Computed values

r2SCAN+rVV10 run on ordered Ga0.75Al0.25N (Cmc21) finished: bulk modulus = 204 GPa
DFT (r2SCAN) run on MgPd8Sb2 (Immm) finished: density = 10.19 g/cm³, energy above competing phases = 8 meV/atom, cohesive energy = 4.06 eV/atom, states at Fermi level = 0.29 per eV per atom
PBEsol, harmonic run on pyrochlore neodymium iridate finished: lowest optical phonon at Γ (negative if imaginary) by PBEsol = 48 cm⁻¹, highest phonon at Γ without the LO shift by PBEsol = 645 cm⁻¹, lowest phonon among the waves that double the cell (negative if imaginary) by PBEsol = 46 cm⁻¹, most imaginary phonon (negative, or 0 if there is none) by PBEsol = 0 cm⁻¹, top of the phonon spectrum by PBEsol = 645 cm⁻¹, mean phonon frequency by PBEsol = 343 cm⁻¹ [lab value: highest zone-centre phonon = 619.4 cm⁻¹ (cubic pyrochlore, single crystal, Raman scattering)]
G0W0@r2SCAN run on Sr4Sm4Ga3AlO16 (P-1), start: r²SCAN, carriers: both (remark: without spin-orbit coupling) finished: electron mass by G0W0, in the lightest direction = 0.52 mₑ, electron mass by G0W0, in the heaviest direction = 0.92 mₑ, assured density-of-states mass of the electrons by G0W0 = 0.64 mₑ, complexity factor of the electrons by G0W0 = 1, assured complexity factor of the electrons by G0W0 = 1, hole mass by G0W0, in the lightest direction = 0.83 mₑ
DFT (r2SCAN) run on Pd3SiTe5 (P31m) finished: volume = 24.6 Å³ per atom
DFT (r2SCAN) run on Li2HgIn2S5 (Cm), (20-1) face (remark: may be polar) finished: surface energy = 0.48 J/m²
DFT (r2SCAN) run on Cu7Se4 (I41/amd) finished: density = 6.89 g/cm³, energy above competing phases = 31 meV/atom, cohesive energy = 3.54 eV/atom, states at Fermi level = 0.55 per eV per atom
OFR2 run on Pt8AlGe6As (Pm) finished: formation energy = -0.51 eV per atom
DFT (r2SCAN) run on TlBa2LaHf4O12 (Pm) finished: formation energy = -3.46 eV per atom
DFT (r2SCAN) run on ZrTi15O32 (I-4m2) finished: density = 3.95 g/cm³, energy above competing phases = 10 meV/atom, cohesive energy = 6.82 eV/atom
DFT (r2SCAN) run on FeWN2 (P-6m2) finished: bulk modulus = 302 GPa
DFT (r2SCAN) run on LiPa3O8 (I4/mmm) finished: shear modulus = 77 GPa, Young's modulus = 204 GPa